Calculated properties

PBEsol gives NaYbSe2 (sodium ytterbium selenide) (space group #166) a lowest zone-center optical phonon frequency (negative if imaginary) of 109.8 1/cm, an ε_∞ (isotropic average) of 6.193, a zero-frequency electronic refractive index (directional average) of 2.489 and a Δn (n_e − n_o) of -0.362.
WC gives Al3As2Sb (space group #156) (+1% biaxial strain in (0001), no Poisson relaxation) (remark: doubtful: the gap is so narrow that the bands may be inverted) a directional harmonic mean hole mass ⟨1/m_h*⟩⁻¹ of 0.259 m_e.
PBEsol gives CoNiIn (space group P3m1) a cell parameter a of 4.203 angstrom, a cell length c of 5.204 angstrom, a calculated density of 9.696 g/cm^3, a mean nearest-neighbour distance of 2.532 angstrom, a d_min(Co–first shell) of 2.501 angstrom and a longest Co–X distance (X = first-shell neighbor) of 2.988 angstrom.
In experiments on GaFe3 (Pm-3m), the volume is 12.45 Å³/atom (diffraction). PBEsol gives D03 GaFe3 (ferromagnetic (110) planes stacked antiferromagnetically) a V/N of 11.1 Å³/atom.